r2SCAN gives Zr3Te in Pm-3m (lattice fixed to that of Ti3Te) a density of states within about 0.2 eV of the Fermi level of 0.975 states/eV per atom, a Drude plasma energy (mean over directions) of 6.285 eV and a resistivity times mean free path, ρλ (mean over directions) of 6.912 10⁻¹⁶ Ω m².
LDA predicts that SrO2 in C2/c has a volume of 14.1 Å³ per atom. Measurements on SrO2 (I4/mmm) find a volume of 13.76 Å³/atom (diffraction).
HSE06+D3(BJ) gives Hf4S2Se5Te in P3m1 (remark: doubtful: it includes the strain energy of another functional's geometry) an energy of formation of -1.53 eV per atom.
PBEsol gives Hg2SeS in Cmmm a highest zone-centre vibration of the computed cell of 269.6 cm⁻¹ and an energy of mixing from HgS and HgSe in the P42/mnm structure of 2.253 meV/atom.
r2SCAN+D3(BJ) gives Fr2BaSrF6 in Fm-3m ((111) in-plane biaxial strain of +1%) a volume of 23.8 Å³ per atom.
HSE06 gives Cd2BeS2Te in I-4m2 a calculated band gap of 1.44 eV.
PET-MAD-S 1.6 (machine-learned potential) gives MgCdZnO3 in P3m1 an elastic constant C44 of 20.48 GPa, a Poisson's ratio (Hill average) of 0.389, a longitudinal speed of sound in a polycrystal of 5.503 km/s, a transverse speed of sound in a polycrystal of 2.345 km/s and an elastic Debye temperature of 334.1 K.
r2SCAN gives PbZn2SeTe2 in Cm a hole mass (harmonic mean over directions) of 0.411 m_e.
MS-B86bl predicts that TaPd2P2 in P-3m1 (on the lattice of ZrPd2P2) has a density of states within about 0.2 eV of the Fermi level of 0.500 states/eV per atom.
PBEsol gives KRhO2 in Fd-3m a lowest optical phonon at the zone centre (negative if imaginary) of 151.5 cm⁻¹, a mean electronic relative permittivity of 7.662, a mean lattice thermal conductivity at 300 K of 21.81 W/(m K), a mean lattice thermal conductivity at 300 K with a single isotope of each element of 22.35 W/(m K), a long-wavelength refractive index (mean over directions) of 2.768 and a birefringence (extraordinary less ordinary index) of 0.000.
PBEsol gives HfMoCN in P31m a resistivity at 300 K of 105.9 μΩ cm.
r2SCAN predicts that Hg2SeTe in R3m has a lowest optical phonon at the zone centre (negative if imaginary) of 16.34 cm⁻¹.
HSE06 predicts that Fe2Ni2Al in R-3m (remark: doubtful: the k-mesh, or the interpolation on it, may be too coarse; without LO-TO splitting) has a top optical phonon of 319 cm⁻¹.
r2SCAN predicts that WAl in Pmma has a density of 11.47 g/cm³, a mean distance to the nearest neighbour of 2.704 Å, a lattice constant a of 4.564 Å, a lattice constant b of 2.704 Å, a lattice constant c of 4.948 Å and a mean distance from the Al site to its 12 nearest neighbours of 2.789 Å.
PET-MAD-S 1.6 (machine-learned potential) gives Rh2ZnGa in P4/mmm an energy of formation of -0.67 eV per atom.
TM gives NbNiCo4 in F-43m (remark: doubtful) an energy of formation of -0.05 eV per atom.
LDA predicts that Bi2ScAlO6 in R3 has an energy of formation of -2.43 eV per atom.
optPBE-vdW predicts that Ni3Pd in Fmmm has a volume of 12.2 Å³ per atom.
r2SCAN predicts that β-TeO3 (pressure: 6 GPa) has a change in volume of -4.896 %.
CAM-B3LYP gives LaSb2O4Br in P4/mmm a calculated band gap of 4.09 eV.
MGGAC gives BaTiP2S8 in P-3 a mean electron mass of 2.17 electron masses.
HSEsol+SOC gives Mg6In2N in Fm-3m a density of states within about 0.2 eV of the Fermi level of 0.393 states/eV per atom.
mBEEF predicts that In6PSb5 in Pmm2 (remark: doubtful: it includes the strain energy of another functional's geometry) has an energy of formation of -0.19 eV per atom.
AM05 predicts that C54-TiSi2 has a density of states within about 0.2 eV of the Fermi level of 0.366 states/eV per atom.